According to r2SCAN meta-GGA, Au1 Ca2 N1 (space group R-3m) has a V/N of 20.3 Å3/atom. In experiments on Au1 Ca2 N1 (Cmcm), the volume is 19.89 Å³/atom (diffraction).
At the DFT (PBEsol) level, Ag2 Au1 Pt1 (space group P4/mmm) shows a V/N of 16.2 Å3/atom.
At the revM11 level, Cd1 In1 Sb1 Se1 (space group R3m) shows a calculated VBM–CBM gap of 4.36 eV.
According to DFT (PBEsol), Cd2 O4 Rb2 Sr1 (space group C2/m) (on the lattice of Rb2BaCd2O4) has a frequency of the lowest Γ-point optical mode (negative values denote imaginary frequencies) of 58.76 cm^-1, a ⟨ε∞⟩ of 3.848 and an orientationally averaged refractive index in the long-wavelength limit of 1.962.
At the SevenNet-l3i5+D3(BJ) (machine-learned potential) level, Al1 In1 P1 Sb1 (space group Pmm2) (-3% biaxial strain in the (001) plane, other dimensions held) shows a strain energy of 21.20 meV/atom and a mean in-plane stress σ∥ (positive = tensile) of -4.394 GPa.
At the DFT (PBEsol) level, calcium metaantimonate (space group C2/m) shows a calculated VBM–CBM gap of 1.90 eV. Experimentally, CaSb2O6 (P-31m) has a band gap of 5.0 eV (powder, optical).
According to SCAN, Ag1 Mg1 Zn1 (space group Imma) has a V/N of 17.0 Å3/atom.
At the HSE03 level, Pd1 Y1 (space group Cmcm) (-2.4% uniaxial strain along [010]) shows a frequency of the lowest Γ-point optical mode (negative values denote imaginary frequencies) of 91.30 cm^-1.
According to r2SCAN meta-GGA, MgTlBiCl6 (space group P312) (+2.4% biaxial strain in the (11-20) plane) has a low-frequency dielectric constant of 10.9.
At the r2SCAN meta-GGA level, As2 Ga5 P2 Sb1 (space group R3m) (at 3 GPa) shows a cell length a of 3.960 Å, a lattice parameter c of 48.63 Å, a crystal density of 5.146 g cm⁻³, an average nearest-neighbor distance of 2.390 Å, a minimum distance from Ga to its nearest neighbors of 2.322 Å and a distance from gallium to the furthest atom in its first coordination sphere of 2.605 Å.
According to HSE12, titanium nitride (space group P6₃/mmc) has a calculated VBM–CBM gap of 0.00 eV. Measurements on TiN (phase not stated) find a band gap of 0 eV (metallic, no gap).
According to r2SCAN+SOC, Ir3RhIn4 (space group Im-3m) has an E_f of -0.20 eV atom⁻¹.
According to DFT (PBEsol), K1 Li1 Mg1 S2 (space group I-4m2) has a bulk elastic modulus of 28 GPa.
According to PET-OMat-S (machine-learned potential), Nb1 Sb2 Sn2 Zr1 (space group P4mm) has a bulk elastic modulus of 94 GPa.
According to r2SCAN meta-GGA, Cd1 S2 Sn1 (space group C2/m) (-1.2% biaxial strain in the (001) plane) has a V/N of 22.2 Å3/atom.
According to HSE06 hybrid DFT, AgBiOSe (space group P4/nmm) (+3% biaxial strain in the (110) plane, other dimensions held) has a frequency of the lowest Γ-point optical mode (negative values denote imaginary frequencies) of -57.43 cm^-1.